Calculated properties

[PET-OMAD-S (machine-learned potential)] InGa2As3 (#156): c44 = 26.54 GPa, isotropic Poisson ratio (VRH) = 0.280, hardness (Vickers, empirical estimate) = 4.608 GPa, longitudinal sound velocity vl (polycrystalline) = 4.301 km/s, vt (polycrystal) = 2.378 km/s, Debye temperature from elastic constants = 271.4 K
[GGA-PBEsol] α-V2O5 (Pmmn), -2.4% biaxial strain in the (001) plane: cell volume per atom = 12.7 A^3/atom [lab value: unstrained V2O5 (Pmmn): volume = 12.80 Å³/atom (292 K, diffraction)]
[revPBE] lutetium niobate (LuNbO4) (#115): hole eff. mass (directional harmonic avg.) = 1.433 m₀
[rVV10] Mn3Co3Pt2 (#99), (001)-plane biaxial strain: -2% (remark: not the ground state): net spin moment = 1.75 μB per atom
[LDA] TaAl5 (R-3c), +0.75% uniaxial strain along [0001] (remark: doubtful): strain-induced change in total energy = 0.707 meV per atom
[GGA-PBEsol] Mg3Zn3STe5 (P3m1): formation energy from the elements = -0.67 eV/atom
[LDA] PbWO4 (I41/amd): hole eff. mass (directional harmonic avg.) = 0.803 m₀
[PET-OMAD-S (machine-learned potential)] In5GaAs6 (#157): c44 = 21.93 GPa, isotropic Poisson ratio (VRH) = 0.297, hardness (Vickers, empirical estimate) = 3.848 GPa, longitudinal sound velocity vl (polycrystalline) = 3.987 km/s, vt (polycrystal) = 2.143 km/s, Debye temperature from elastic constants = 236.7 K